Q: What does PBEsol give for hcp Mo?
A: The volume is 15.6 Å³/atom.
Measurements on Mo (Im-3m) find a volume of 15.59 Å³/atom (diffraction).

Q: What does PBEsol give for KH₂PO₃Te (Cm) (uniaxial [010] strain of +1.2%)?
A: The volume is 16.3 Å³/atom.

Task: estimate the SevenNet-0 (machine-learned potential) result for Zr₁₀SiAsSb₆ (P3̄1m) (uniaxial [0001] strain of +2%).
Answer: volume 21.6 Å³/atom

Q: What does MACE-MPA-0 (machine-learned potential) give for InB₂As₃ (Cmc2₁) (at 16 GPa)?
A: The volume is 15.7 Å³/atom.

Task: estimate the r2SCAN result for HfTiN2 (P4/mmm) (+1.6% uniaxial strain along [110]).
Answer: volume 10.8 Å³/atom

Task: estimate the PET-OMat-S (machine-learned potential) result for TiMo (Cmmm) ((001)-plane biaxial strain: +0.5%).
Answer: volume 16.0 Å³/atom

Q: What does PBEsol give for HfNb₂TiC₄ (C2/m) ((001)-plane biaxial strain: -1.2%)?
A: The volume is 10.8 Å³/atom.

Task: estimate the PBE result for TaSi4C5 (Cm).
Answer: volume 11.3 Å³/atom